Simulation summary

Formula & Symmetry & Case & observed & Functional & Remark & Result \\
\hline
ordered Ga0.5Al0.5As & P3m1, no. 156 & neutral Al monovacancy (V_Al) (site 2 of 3), 36-atom cell, from the pure elements & - & DFT (r2SCAN) & doubtful & E_form 4.41 eV \\
ordered Ba0.75Ca0.25Se & P4/mmm, no. 123 & - & - & DFT (r2SCAN) & - & lattice parameter along the a axis 4.611 Å; unit-cell edge length c 12.95 Å \\
NaNb3O8 & Pmmn, no. 59 & Zr-on-Nb substitution (Zr_Nb) (4-fold site), 1 in 12 & - & MACE-MPA-0+D3(BJ) (machine-learned potential) & - & substitution energy E_sub -0.88 eV \\
CdSe5Sn4 & I4/mmm, no. 139 & - & - & r2SCAN+SOC & - & mean atomic volume 26.7 Å^3/atom \\
GaS & R-3m, no. 166 & - & GaS (3-layer polytype, R-3m): band gap = 2.55 eV (film, room-temperature photoluminescence) & r2SCANh & - & calculated width of the largest electronic gap close to EF 2.499 eV; calculated HOMO-LUMO gap 2.499 eV \\
IrPtSn4 & P4/mmm & - & - & DFT (PBEsol) & - & min. optical phonon freq. at Γ (imag. as negative) 84.71 cm-1 \\
5H-AlCaSi & - & Ti-on-Ca substitution (Ti_Ca) (site 3 of 3), 1 in 15 & - & vdW-DF2 & - & average DOS within approximately ±0.4 eV of the Fermi level 0.345 states/eV per atom \\
Pd6ScSn2(10-10) & P-62m, no. 189 & 19.4 Å film & - & r2SCAN+SOC & - & average DOS within approximately ±0.2 eV of the Fermi level 0.312 states/eV per atom \\
FO7Ta3(010) & Cmmm, no. 65 & 10.7 Å film & - & r2SCAN+D3(BJ) & - & VBM depth below vacuum 5.81 eV \\
CoFeNi2 & P4/mmm, no. 123 & neutral Fe-on-Co antisite defect (Fe_Co), 32-atom cell & - & DFT (PBEsol) & - & average DOS within approximately ±0.4 eV of the Fermi level 0.832 states/eV per atom; spin polarization around the Fermi energy -43.06 %; total spin moment ms of the cell 45.23 μB; largest atomic spin magnetic moment 2.727 μB \\
stannite Ag2CdGeSe4(100) & - & 8.8 Å film & - & HISS+SOC & - & E_vac − E_CBM 4.94 eV \\
cubic N2Zn3 & - & Se-on-Zn substitution (Se_Zn), 1 in 24 & N2Zn3 (Ia-3): band gap = 0.99 eV (film, optical gaps extrapolated to remove the Moss-Burstein shift) & hybrid DFT (HSE06) & - & calculated width of the largest electronic gap close to EF 0.875 eV; calculated HOMO-LUMO gap 0.875 eV \\
CF2Ti2 & P-3m1, no. 164 & freestanding sheet, 1 layer & - & HSE06+D3(BJ) & - & work function φ 4.53 eV \\
PTe29Zr6 & Amm2, no. 38 & - & - & HSE06+D3(BJ) & - & calculated HOMO-LUMO gap 0.000 eV \\
AsCeORu(101) & P4/nmm, no. 129 & 3.6 Å film & - & DFT (PBEsol) & - & largest atomic spin magnetic moment 0.000 μB \\
F6KMnRb(110) & F-43m, no. 216 & 11.8 Å film & - & DFT (PBEsol) & - & E_vac − E_CBM 4.76 eV \\